Calculated properties

Within LDA, a two-dimensional crystal of Ga₄N₃Cl₃ (ε = +2% along the shortest lattice translation, zero transverse strain) (remark: doubtful) is found to have an ionization potential (IP) of 6.84 eV.
Within r2SCAN, monoclinic NbW₂CN₂ (Cm) (+1.5% (001) biaxial strain, out-of-plane dimension fixed) is found to have a near-Fermi-level density of states (DOS, window half-width ≈ 0.2 eV) of 0.296 states/eV per atom.
Within PBEsol, Sn4S4SeTe3 (R3m) is found to have a length of lattice vector a of 7.647 Å, a cell parameter along the c axis of 19.25 Å, a theoretical density of 5.442 g cm⁻³ and a nearest-neighbor distance averaged over all atoms of 2.689 Å.
SnBi2Te4 (I-4m2) (-1% uniaxial strain along [001]) was studied in rev-vdW-DF2, where its theoretical band gap equals 0.00 eV.
cubic magnesium monosulfide (Fm3̄m) (with the lattice vectors of MgSe) was studied in HSE06@PBE, where its theoretical minimum direct energy gap equals 3.535 eV.
orthorhombic HfZr₂VO₈ (Pmm2) was studied in MACE-MPA-0 (machine-learned potential), where its softest optical mode frequency at q = 0 (negative if unstable) equals -202.7 1/cm.
Within optB88-vdW, trigonal Cu₂CdSiO₄ (P3̄m1) is found to have a near-Fermi-level density of states (DOS, window half-width ≈ 0.2 eV) of 0.418 states/eV per atom.
monoclinic Bi₂TiWO₈ (C2) was studied in WC, where its theoretical band gap equals 2.11 eV.
Experiment gives Ni3Si (Pm-3m) a formation enthalpy of -35.5 kcal/mol (β', cubic). Within PBEsol, β1-trinickel silicide is found to have an E_f of -0.53 eV atom⁻¹.
Within PBEsol, orthorhombic CoPt₂Ni (Pmmm) ((001) biaxial strain, ε = -3%) is found to have a largest Ni–ligand distance in the first coordination shell of 2.741 Å and a relative change in the (001) interplanar spacing of 2.694 %.
Within PET-MAD-S 1.6 (machine-learned potential), tetragonal Na₃ScF₂I₄ (I4/mmm) is found to have an E_f of -2.09 eV atom⁻¹.
Within PBE, hexagonal CaCdGeSe₃ (P6̄) is found to have an atomic volume of 27.1 Å³ per atom.
Ruddlesden–Popper Sr₃V₂O₇ was studied in revPBE, where its near-Fermi-level density of states (DOS, window half-width ≈ 0.4 eV) equals 0.339 states/eV per atom.
Within PBE+SOC, NaTlTe2 (I-4m2) (remark: doubtful) is found to have a near-Fermi-level density of states (DOS, window half-width ≈ 0.2 eV) of 0.342 states/eV per atom and an average electron speed at the Fermi level of 8.793 10⁵ m/s.
Within LDA, trigonal Ge₂SbGaTe₅ (P3m1) (uniaxial strain ε = +2.4% along [0001]) is found to have a near-Fermi-level density of states (DOS, window half-width ≈ 0.2 eV) of 0.335 states/eV per atom.
trigonal Na₂LiF₃ (P3̄m1) ((0001) biaxial strain, ε = -1%) was studied in PET-OMAD-S (machine-learned potential), where its energy relative to the unstrained structure equals 0.763 meV atom⁻¹ and its average in-plane stress (σxx + σyy)/2 (tensile > 0) equals -1.145 GPa.
InGaN2 (P-4m2) was studied in PET-OMAD-S (machine-learned potential), where its compression modulus equals 152 GPa.
rhombohedral CrVO₃ (R32) ((0001) biaxial strain, ε = +2%) was studied in PBE, where its relative change in the (0001) interplanar spacing equals -2.150 %.
Within SevenNet-l3i5 (machine-learned potential), PtCu2Al2 (R3m) is found to have a compression modulus of 149 GPa.
tetragonal Co₂Ni₃Si₁₀ (I4/mmm) was studied in BLYP, where its atomic volume equals 13.8 Å³ per atom.
Within mBJ, Hf3SnO8 (Pmm2) (+2% uniaxial strain along [100]) is found to have a theoretical band gap of 3.99 eV.
NiSi (Pmmn) (+2.4% uniaxial strain along [010]) was studied in PET-OMat-S (machine-learned potential), where its softest optical mode frequency at q = 0 (negative if unstable) equals 168.6 1/cm.
Within rev-vdW-DF2, MgSn5O6 (P4mm) (+3% biaxial strain in the (001) plane, other dimensions held) is found to have an energy relative to the unstrained structure of 15.71 meV atom⁻¹ and an average in-plane stress (σxx + σyy)/2 (tensile > 0) of 4.644 GPa.
rhombohedral Nd₂AlGaO₆ (R3̄) ((0001) biaxial strain, ε = +1.5%) was studied in PBEsol, where its atomic volume equals 11.1 Å³ per atom.
cubic Pd₂AuAg (Fm3̄m) was studied in r2SCAN, where its atomic volume equals 16.3 Å³ per atom.
CdO (Fm-3m) was studied in PBE (remark: doubtful), where its near-Fermi-level density of states (DOS, window half-width ≈ 0.2 eV) equals 0.045 states/eV per atom.
Within PBEsol, HfTaC2 (P4/mmm) is found to have an E_f of -0.87 eV atom⁻¹.
Experimentally, Ni (Fm-3m) has a density of 8.9 g/cm³ (cubic, 293 K) and a = 3.525 Å (powder XRD). Within PBE, cubic nickel (Fm3̄m) is found to have a theoretical density of 8.950 g cm⁻³, a nearest-neighbor distance averaged over all atoms of 2.488 Å, a length of lattice vector a of 3.518 Å and a ⟨d⟩ from the Ni site to its 12 NNs of 2.488 Å.
Within PET-OMat-S (machine-learned potential), tetragonal PdNiAuZn (P4₂22) is found to have an E_f of -0.20 eV atom⁻¹.
Within r2SCAN, rhombohedral Hf₃Zr₃AlPb (R3̄) is found to have an E_f of -0.18 eV atom⁻¹.
rhombohedral Cd₄S₃Se (R3m) was studied in PBE (remark: doubtful), where its total (electronic + ionic) dielectric constant equals 10.9.
Sn3Ge3SeS2Te3 (Cm) was studied in rVV10, where its E_f equals -0.32 eV atom⁻¹.